Calculated properties

Formula & Symmetry & Method & Formation energy [eV/atom] & experimental value \\
\hline
Ni3P & I-4 & MS2 & -0.3 & formation enthalpy -50.2 kcal/mol, or -0.544 eV/atom (298 K) \\
D019 Al₃Y & P6₃/mmc & BEEF-vdW, with its ensemble's spread & -0.4 & formation enthalpy -186 kJ/mol, or -0.481 eV per atom (give or take 0.019, at 298 K, by high-temperature Calvet calorimetry) \\
orthorhombic PtCaO₃ & Cmcm & HSE06+D3 & -1.7 & - \\
stannite-type SnZnCu₂Se₄ & - & r2SCAN0 & -0.6 & SnZnCu2Se4 (I-4): formation enthalpy -392 kJ/mol (calorimetry of direct synthesis from the elements) \\
hexagonal Mo₃Fe₂O₈ & P6₃mc & r2SCANh & -1.9 & - \\
B1 RbCl & - & BEEF-vdW & -2.1 & formation enthalpy -435.4 kJ/mol (298 K) \\
monoclinic K₄GeP₄S₁₂ & C2/c & DFT (PBE) & -0.7 & - \\
cubic GaZrPd₂ & Fm3̄m & SCAN & -0.8 & - \\